Computed values

Ba2OsBiO6 in R-3, +1.5% uniaxial strain along [1-100] by SOGGA (remark: not the ground state; doubtful: the gap is so narrow that the bands may be crossed or inverted) → computed band gap 0.12 eV
NaK3S2 in P-4m2 by PBEsol → lowest optical phonon at the zone centre (negative if imaginary) 72.05 cm⁻¹, mean electronic relative permittivity 3.289, long-wavelength refractive index (mean over directions) 1.814, birefringence (extraordinary less ordinary index) -0.001
tetragonal BaTiN₂ in P4/nmm by PBEsol (remark: doubtful) → mean electronic relative permittivity 10.88, long-wavelength refractive index (mean over directions) 3.299
La$_{2}$PtAl$_{3}$ intermetallic in R$\bar{3}$m by HSEsol → lowest optical phonon at the zone centre (negative if imaginary) 84.19 cm⁻¹
wurtzite CdTe in P6$_{3}$mc by HSE06 → computed band gap 1.55 eV; vs experiment: CdTe (P63mc): band gap = 1.47 eV (film, UV-Vis absorption)
Hf$_{3}$Ru intermetallic in Immm by LDA → density of states within about 0.2 eV of the Fermi level 0.898 states/eV per atom, mean Fermi velocity 3.302 10⁵ m/s
NaAlAsH in P63mc, +2% uniaxial strain along [11-20], other dimensions held by evGW@r2SCAN → computed smallest direct gap 4.005 eV
barium copper phosphide (BaCuP) in P6$_{3}$/mmc by EV93 → density of states within about 0.2 eV of the Fermi level 0.117 states/eV per atom